{"compound": "tetragonal CaPd2As2", "space_group": "P4/mmm", "method": "WC", "density of electronic states g(E) within roughly 0.4 eV on either side of the Fermi level [states/eV per atom]": 0.426}
{"compound": "monoclinic FePS3", "space_group": "C2/m", "method": "LDA", "maximum site-projected spin moment [Bohr magnetons]": 2.865, "experiment": "ordered moment = 4.52 μB (monoclinic layered, single crystal, for Fe, 2 K, single-crystal neutron diffraction)"}
{"compound": "rhombohedral ZnSiN2", "space_group": "R3m", "method": "GGA-PBEsol", "m_e* [m0]": 0.22}
{"compound": "beta-Ga2O3", "system": "N on the O site (N_O) (site 3 of 3), 16.7% N substitution", "method": "r²SCAN", "net spin magnetic moment per cell [Bohr magnetons]": 1, "maximum site-projected spin moment [Bohr magnetons]": 0.318}
{"compound": "hexagonal WSiC2", "space_group": "P6_3mc", "system": "(11-20) face, slab thickness = 7.8 Å", "method": "PET-OMat-S (machine-learned potential)", "E_surf [J/m^2]": 1.94}
{"compound": "BiScSb2Se2Te4", "system": "sheet", "method": "GGA-PBE", "E_f [eV/atom]": -0.51}
{"compound": "Fe2CoNi", "space_group": "P4/mmm", "system": "(110) surface, 5.1 Å film", "method": "GGA-PBE", "density of electronic states g(E) within roughly 0.2 eV on either side of the Fermi level [states/eV per atom]": 1.127, "spin polarisation of the electronic states near the Fermi level [%]": -57.78, "maximum site-projected spin moment [Bohr magnetons]": 2.860}
{"compound": "Al5P4As", "space_group": "R3m", "system": "neutral Al vacancy (site 3 of 5), 70-atom cell, from the pure elements", "method": "PBE+D3(BJ)", "remark": "doubtful: it includes the strain energy of another functional's geometry", "defect formation energy [eV]": 5.26}
{"compound": "rhombohedral BaCP2", "space_group": "R-3m", "system": "(10-10) face, slab thickness = 4.5 Å", "method": "GGA-PBE", "remark": "doubtful: it includes the strain energy of another functional's geometry", "E_surf [J/m^2]": 0.20}
{"compound": "monoclinic ZrTi5N6", "space_group": "C2/m", "method": "GGA-PBE", "shortest interatomic distance [angstrom]": 2.065}
{"compound": "Si", "system": "(111) face, film thickness: 9.4 Å, termination: H", "method": "HSE06@PBE", "calculated band gap [eV]": 1.75, "experiment": "bulk Si (diamond cubic, Fd-3m): band gap = 1.1 eV"}
{"compound": "HfSiC2", "space_group": "R3m", "system": "(11-20) surface, 9.9 Å film", "method": "PET-OMAD-S (machine-learned potential)", "E_surf [J/m^2]": 1.42}